{"compound": "Ni2B", "space_group": "P6222", "experiment": "Ni2B (I4/mcm): bulk modulus 236.8 GPa (powder, high-pressure X-ray diffraction)", "method": "r2SCAN meta-GGA", "B0 [GPa]": 280}
{"compound": "miguelromeroite (Mn5(HAsO4)2(AsO4)2·4H2O)", "method": "r²SCAN+U", "B0 [GPa]": 75}
{"compound": "BiZn2FeO5", "space_group": "P6_3/mmc", "method": "r²SCAN+U", "B0 [GPa]": 148}
{"compound": "Fe7Al4Ge6", "space_group": "Im-3m", "method": "r2SCAN meta-GGA", "B0 [GPa]": 137}
{"compound": "Fe4Pd", "space_group": "I4/mmm", "method": "r2SCAN meta-GGA", "B0 [GPa]": 177}
{"compound": "NbVS4", "space_group": "Pmma", "method": "r²SCAN+rVV10", "B0 [GPa]": 48}
{"compound": "Cr3CAs", "space_group": "Cmcm", "method": "DFT (PBEsol)", "B0 [GPa]": 228}
{"compound": "Ba3Fe4O9", "space_group": "Im-3", "method": "r²SCAN+U", "B0 [GPa]": 91}
{"compound": "wolframite-type ScNbO4", "method": "r2SCAN meta-GGA", "B0 [GPa]": 180}
{"compound": "Zr4MoC5", "space_group": "R-3m", "method": "r2SCAN meta-GGA", "B0 [GPa]": 252}
{"compound": "NiPd2", "space_group": "Immm", "method": "DFT (PBEsol)", "B0 [GPa]": 207}
{"compound": "KGaTe2", "space_group": "I4/mcm", "method": "r2SCAN meta-GGA", "B0 [GPa]": 21}
{"compound": "CaCeBiAuO6", "space_group": "P2/m", "method": "DFT (PBEsol)", "B0 [GPa]": 94}
{"compound": "HfB12", "space_group": "Fm-3m", "method": "r2SCAN meta-GGA", "B0 [GPa]": 242}
{"compound": "V2(PO4)F", "space_group": "I4_1/amd", "method": "r²SCAN+U", "B0 [GPa]": 139}
{"compound": "Mn3Ge2Sb8", "space_group": "R-3", "method": "r2SCAN meta-GGA", "B0 [GPa]": 49}